First-principles data

- zinc-blende beryllium telluride: HSE06 hybrid DFT computed band gap 2.72 eV; vs experiment: band gap = 2.8 eV (zinc blende, 300 K, indirect, optical reflection)
- ordered Al0.75In0.25N (space group P-43m): PBE0 computed smallest direct gap 4.339 eV
- PbHgSe2 (space group P-6m2), at 0.5 GPa: PBEsol0 computed band gap 0.71 eV
- tellurium (space group Pm-3m), -1% biaxial strain in the (001) plane: DFT-LDA volume 30.5 Å³ per atom; vs experiment: unstrained Te (P3121): volume = 33.94 Å³/atom (diffraction)
- InSn (space group C2/m): MACE-MPA-0 (machine-learned potential) (remark: doubtful) formation energy 0.02 eV per atom
- CdPbSeTe (space group P3m1): PET-OMat-S (machine-learned potential) (remark: without LO-TO splitting) highest zone-center phonon 152 cm⁻¹
- Sn2PbSi (space group P2_1/m): r2SCAN meta-GGA lowest optical phonon at the zone centre (negative if imaginary) 25.89 cm⁻¹
- MgZnO2 (space group R-3m), -3% uniaxial strain along [0001]: GGA-PBEsol volume 9.4 Å³ per atom
- FeB-type titanium monosilicide (space group Pnma), +1% uniaxial strain along [010], other dimensions held: PET-OMat-S (machine-learned potential) energy relative to the unstrained cell 1.173 meV/atom, uniaxial stress, positive in tension 2.519 GPa
- Ti5MoN6 (space group C2/m), -2.4% uniaxial strain along [001]: r2SCAN meta-GGA lattice constant a 9.571 Å, lattice constant b 4.265 Å, lattice constant c 5.876 Å, density 6.102 g/cm³, mean distance to the nearest neighbour 2.088 Å, shortest distance from Mo to its first shell of neighbours 2.132 Å
- HfNb2CrC4 (space group R3m): r2SCAN meta-GGA magnetic moment 0.29 μB per atom
- L12 AgAu3 (space group Pm-3m), +1.5% biaxial strain in the (001) plane, other dimensions held: GGA-PBE density of states within about 0.2 eV of the Fermi level 0.267 states/eV per atom, mean Fermi velocity 10.05 10⁵ m/s
- tantalum arsenide (space group Fm-3m): r2SCAN meta-GGA density of states within about 0.2 eV of the Fermi level 0.786 states/eV per atom, mean Fermi velocity 6.339 10⁵ m/s, shear modulus (Hill average) 57.08 GPa, Young's modulus (Hill average) 153.6 GPa, energy relative to the I41md structure 593.6 meV/atom, Poisson's ratio (Hill average) 0.346
- Ag4OS (space group P-43m): GGA-PBEsol lowest optical phonon at the zone centre (negative if imaginary) 17.98 cm⁻¹
- MoSeTe (space group P-6m2): DFT-LDA (remark: without LO-TO splitting) highest zone-center phonon 343 cm⁻¹
- PdTe2 (space group P-3m1), -2% uniaxial strain along [1-100]: GGA-PBEsol lowest optical phonon at the zone centre (negative if imaginary) 75.18 cm⁻¹
- RuPdGe2 (space group Pmn2_1), -1.5% biaxial strain in the (100) plane: r2SCAN meta-GGA longest distance from Pd to its first shell of neighbours 2.569 Å, strain normal to the (100) plane 1.771 %
- TaNb2N3 (space group Pmn2_1), -0.8% biaxial strain in the (001) plane: GGA-PBE volume 10.8 Å³ per atom
- LiCaGaAs2 (space group P3m1): GGA-PBEsol formation energy -0.76 eV per atom
- ordered Cd0.5Zn0.5Te (space group P-4m2), +1.2% biaxial strain in the (110) plane: GGA-PBEsol (remark: without LO-TO splitting) highest zone-center phonon 170 cm⁻¹
- ordered GaAs0.8Sb0.2 (space group R3m), -1% biaxial strain in the (10-10) plane: MACE-MPA-0 (machine-learned potential) energy relative to the unstrained cell 1.709 meV/atom, mean in-plane stress, positive in tension -1.120 GPa
- Mg3RhFeO6 (space group C2/c): PBE+U magnetic moment 0.00 μB per atom
- Pd3CoB4 (space group Pm): WC density of states within about 0.2 eV of the Fermi level 0.434 states/eV per atom
- chalcopyrite AGSe: r2SCAN meta-GGA volume 24.9 Å³ per atom; vs experiment: volume = 24.42 Å³/atom (diffraction)